We ran r²SCAN on CmO$_2$ (Fm-3m) (under biaxial strain of -1.5% in the (111) plane) (remark: doubtful) and found that its density of states within about 0.2 eV of the Fermi level is 0.575 states/eV per atom, its mean Fermi velocity is 2.024 10⁵ m/s and its spin polarisation near the Fermi level is 100 %.
We ran LDA on Ba$_2$GeS$_3$ (C2/c) and found that its volume is 27.5 Å³ per atom.
We ran r2SCAN+D3(BJ) on C$_6$H$_6$Se$_6$ (P2$_1$/c) and found that its mean distance from the Se site to its first shell of neighbours is 1.932 Å.
Experimentally, K2O (Fm-3m) has a volume of 22.22 Å³/atom (diffraction). We ran PBEsol on antifluorite K2O (Fm-3m) and found that its volume is 21.2 Å³ per atom.
We ran r²SCAN on Sn$_2$AuPt$_9$ (P4/mmm) (under biaxial strain of +1% in the (001) plane) and found that its lattice constant a is 4.042 Å, its lattice constant c is 11.91 Å, its density is 18.69 g/cm³, its mean distance to the nearest neighbour is 2.802 Å, its shortest distance from Sn to its first shell of neighbours is 2.779 Å and its longest distance from Sn to its first shell of neighbours is 2.880 Å.
We ran PBEsol on Cu$_2$Ge$_2$PBi$_3$ (C2) and found that its volume is 25.6 Å³ per atom.
We ran r2SCAN+D3(BJ) on C$_{18}$H$_{14}$O$_2$S$_2$ (P-1) (at 1 GPa) and found that its hole mass (harmonic mean over directions) is 1.462 m_e.
When Ag$_5$Pd$_4$ (C2/m) (under biaxial strain of -1.5% in the (001) plane) is calculated with PBEsol, the density of states within about 0.2 eV of the Fermi level is 0.345 states/eV per atom, the energy relative to the unstrained cell is 4.465 meV/atom and the mean in-plane stress, positive in tension is -3.072 GPa.
We ran SG4 on Nb$_2$Zr$_2$B$_3$ (C2/m) and found that its density of states within about 0.2 eV of the Fermi level is 0.533 states/eV per atom.
We ran r²SCAN on Al$_4$PdSc$_5$ (P4/mmm) (lattice parameters set to Sc$_5$PdGa$_4$ values) and found that its shear modulus (Hill average) is 43.53 GPa, its Young's modulus (Hill average) is 113.4 GPa, its elastic constant C11 is 116.3 GPa, its elastic constant C12 is 91.18 GPa, its elastic constant C13 is 81.78 GPa and its elastic constant C33 is 118.5 GPa.
We ran PBEsol on Be4HgTe5 (I-4m2) and found that its bulk modulus is 56 GPa.
We ran TPSS on Hf$_2$CSb (P6$_3$/mmc) and found that its formation energy is -0.86 eV per atom.